Computed values

With PBE+D3(BJ), we obtain for a nanosheet of PdTa2S3Se3 (Cm) (1 layer) (remark: doubtful) a work function Φ of 5.23 eV.

Calculations on cuprite (Cu2O) with r2SCAN yield a lattice parameter a of 4.257 Å. Experimentally, it has a = 4.269 Å (295 K, synchrotron X-ray diffraction).

Calculations on the (010) surface of AuCuSn8 (C222) (11.6 Å film) with r2SCAN (remark: doubtful: it includes the strain energy of another functional's geometry) yield a specific surface energy of 0.39 J m⁻².

With PBE+D3(BJ), we obtain for the (110) face of zinc-blende GaP (3.9 Å film) an electron affinity (EA) of 3.75 eV. In experiments on the (110) surface of GaP (F-43m), the electron affinity is 3.74 eV ((110) face, photoemission ionisation energy less the band gap).

Calculations on In2GeSiO7 (Cm) with LAK (remark: doubtful: it includes the strain energy of another functional's geometry) yield a ΔE_f of -2.28 eV per atom.

With r2SCAN, we obtain for GaAl4As5 (Cm) a minimum nearest-neighbour distance of 2.455 Å.

Calculations on YLaSiGeO7 (P1) with HSE06 yield a calculated VBM–CBM gap of 6.13 eV.

With rev-vdW-DF2, we obtain for a nanosheet of TiZrSnS6 a valence band maximum below the vacuum level of 6.50 eV.

Calculations on a nanosheet of CuSe (Pmmn) (2 layers) with PBE+D3 yield a calculated VBM–CBM gap of 0.00 eV.

Calculations on the (110) face of GaSb-I (6.6 Å film) with PBE yield an electron affinity (EA) of 4.47 eV. Measurements on it find an electron affinity of 4.06 eV (single crystal, (110) face, photoelectric threshold minus gap).

Calculations on Zn substituting for Ga in Hf2GaSb3 (P-4m2) (1 in 4) with PBEsol yield a ΔE_sub of 0.35 eV.

With r2SCAN, we obtain for a substitutional Al impurity at the Si site (AlSi) (next to 6 Co, 1 Ni and 6 Si) in Co3NiSi4 (R3) (6.25% Al) a lattice parameter a of 6.211 Å, a lattice parameter c of 7.683 Å, a mean distance between the dopant and its 13 nearest neighbours of 2.550 Å and a volume change per atom of 0.553 %.

With PBEsol, we obtain for Si2GeO6 (C2) an ε_s of 5.2.

With SevenNet-0 (machine-learned potential), we obtain for the (100) surface of TiNbGe2Si2 (C2) (8.5 Å film) a specific surface energy of 1.13 J m⁻².

Calculations on a substitutional Ru impurity at the Co site (RuCo) in MnCoB4 (Pmm2) (1 in 4) with PBEsol yield a ΔE_sub of -0.15 eV.

Calculations on a substitutional Ni impurity at the Co site (NiCo) (6-fold site) in Co3Al2GeO8 (Imm2) (1 in 6) with HSE06 yield a total magnetization of the cell of 3 μB and a maximum local spin moment of 2.517 μB.

With PBEsol, we obtain for a substitutional Cd impurity at the Re site (CdRe) in ReFe3 (P6_3/mmc) (16.7% Cd) an electronic density of states near the Fermi level (within about 0.4 eV) of 1.200 states/eV per atom, a spin polarization near the Fermi level of -9.02 %, a total magnetization of the cell of 6.765 μB and a maximum local spin moment of 0.687 μB.

Calculations on Si2CGe (R3m) with PBEsol yield an electronic density of states near the Fermi level (within about 0.2 eV) of 0.192 states/eV per atom.

Calculations on the (11-20) face of V2CO (R-3m) (4.4 Å film) with PBEsol yield a work function Φ of 4.06 eV.

Calculations on a neutral Li vacancy defect (VLi) (site 2 of 2) in Föppl-structure LiO (32-atom cell) with PBEsol yield a total magnetization of the cell of 1 μB and a maximum local spin moment of 0.108 μB.

With PBE, we obtain for the (100) surface of VMoNi4 (C2/m) (4.2 Å film) a work function Φ of 4.74 eV.

Calculations on a neutral Nb-on-Hf antisite in HfNb3N4 (Imm2) (32-atom cell) with PBEsol yield a mean radial shift ⟨Δr⟩ of the defect's first neighbours (negative if inward) of -0.017 Å and a largest displacement of a host atom of 0.020 Å.

With PBE+D3(BJ), we obtain for a substitutional Br impurity at the Se site (BrSe) in 2H-WSe2 (1 in 16) (remark: doubtful) a total magnetization of the cell of 0.173 μB and a maximum local spin moment of 0.037 μB.

Calculations on the (100) surface of Ga4AlP5 (I-4m2) (3.9 Å film) with PBE+D3(BJ) yield a valence band maximum below the vacuum level of 5.70 eV.